{"compound": "orthorhombic ordered W₀.₅Mo₀.₅Te₂", "space_group": "Pmma, No. 51", "system": "two-dimensional structure, 1 monolayer", "method": "GLLB-SC", "calculated band gap [eV]": 1.4}
{"compound": "monoclinic ordered Cs₀.₅Rb₀.₅LuSe₂", "space_group": "C2/m, No. 12", "method": "PET-OMat-S (machine-learned potential)", "remark": "without LO-TO splitting", "highest zone-center phonon frequency [cm-1]": 166}
{"compound": "tetragonal CuZrSiAs", "space_group": "P4/nmm, No. 129", "system": "phosphorus incorporated on the arsenic sublattice, 1-in-8 replacement", "method": "PBEsol", "substitution energy [eV]": -0.5}
{"compound": "zinc blende silicon carbide", "method": "PET-MAD-S 1.6 (machine-learned potential)", "formation energy [eV/atom]": -0.3, "experimental value": "formation enthalpy = -65.3 kJ/mol (β, cubic, 298 K)"}
{"compound": "triclinic TiGeSi₂N₄O₂", "space_group": "P1, No. 1", "method": "PBE", "static dielectric constant": 8}
{"compound": "trigonal ordered GaTe₀.₅Se₀.₅", "space_group": "P3̄m1, No. 164", "system": "two-dimensional structure, 1 monolayer", "method": "HSE06@PBE", "calculated smallest direct gap [eV]": 1.920, "experimental value": "GaTe0.5Se0.5 (alloy, monoclinic, C2/m): band gap = 1.8 eV (nanostructure, photoluminescence)"}
{"compound": "zinc-blende GaAs", "space_group": "F-43m", "system": "(110) surface, 22.0 Å film", "method": "r2SCAN", "ionization energy [eV]": 5.1, "experimental value": "ionisation energy = 5.56 eV ((110) face)"}
{"compound": "CsRbF2", "space_group": "R-3m", "system": "(11-20) surface, 6.3 Å film", "method": "PBE", "electron affinity [eV]": 1.1}
{"compound": "orthorhombic Nb₄SiTe₄", "space_group": "Pbam, No. 55", "system": "two-dimensional structure, 2-layer", "method": "r2SCAN", "work function [eV]": 4.9}
{"compound": "2H-BaCoO3", "space_group": "P63/mmc", "method": "PBEsol", "volume [Å³/atom]": 13, "experimental value": "BaCoO3 (P-6m2): volume = 13.11 Å³/atom (diffraction)"}
{"compound": "NaCl-type tin selenide", "system": "neutral tin monovacancy, 32-atom simulation cell, Se-rich chemical potentials", "method": "RPBE", "formation energy [eV]": 0.1}
{"compound": "orthorhombic NiPdSi₂(010) surface", "space_group": "Pmc2₁, No. 26", "system": "5.8 Å thick film", "method": "PBEsol", "work function [eV]": 4.4}